Q: What does optPBE-vdW give for LuCrO4 (I41/amd) (spins alternating (001) planes) (remark: doubtful: it includes the strain energy of another functional's geometry)?
A: The energy difference ΔE relative to the ferromagnetically initialised solution is 34.42 meV per Cr atom.

Q: What does EAM (force field) give for Pt3PdNi4 (P4mm)?
A: The single-crystal elastic constant C44 is 87.91 GPa, the VRH Poisson's ratio is 0.370, the polycrystalline longitudinal elastic wave velocity vl is 4.275 km/s, the transverse wave speed cT in a polycrystalline solid is 1.939 km/s and the Debye temperature ΘD from the average sound velocity is 279.0 K.

Q: What does PET-OMat-S+D3(BJ) (machine-learned potential) give for β-acetonitrile (ethanenitrile) (Cmc21)?
A: The atomic volume is 10 Å³/atom.
Measurements on it find a volume of 10.74 Å³/atom (206 K, diffraction).

Q: What does DFT-r2SCAN give for cubic CoPt3 (Pm-3m) (-0.75% axial strain in the [110] direction)?
A: The atomic volume is 14 Å³/atom.
Experiment gives unstrained CoPt3 (Pm-3m) a volume of 14.06 Å³/atom (diffraction).

Task: estimate the DFT-r2SCAN result for Ba2Cu2Cd2Te5 (C2/m).
Answer: E_form -0.9 eV/atom

Task: estimate the r2SCAN+D3(BJ) result for Al4Te2SeS (R3m).
Answer: single-crystal elastic constant C13 9.67 GPa, single-crystal elastic constant C33 30.04 GPa, single-crystal elastic constant C44 8.87 GPa and VRH Poisson's ratio 0.241

Task: estimate the DSH result for CO2 (R-3c).
Answer: computed minimum direct energy gap 12.31 eV

Task: estimate the HSE06+D3 result for tetragonal antimony chloride oxide (SbOCl) (P4/nmm).
Answer: atomic volume 18 Å³/atom
As measured, SbOCl (P21/c) has a volume of 22.66 Å³/atom (diffraction).

Q: What does DFT-r2SCAN give for trigonal PbCd2Se2Te (P3m1) (cell parameters taken from PbSn2Se2Te)?
A: The mean bond length between the Cd site and its 6 nearest neighbours is 3.066 Å.

Q: What does DFT-r2SCAN give for Hf2Zr2C3O (R-3m) (at 15 GPa)?
A: The DOS within ~0.2 eV of EF is 0.270 states/eV per atom.

Task: estimate the HSE03+SOC result for monoclinic Au3Ni4In2 (C2/m) (-2% equibiaxial strain in (001)).
Answer: computed electronic band gap 0.0 eV

Task: estimate the PET-MAD-S 1.6 (machine-learned potential) result for trigonal Ga3PAsSb (P3m1) (-2% axial strain in the [0001] direction).
Answer: strain-induced change in total energy 3.870 meV per atom and σ (uniaxial, tension positive) -2.546 GPa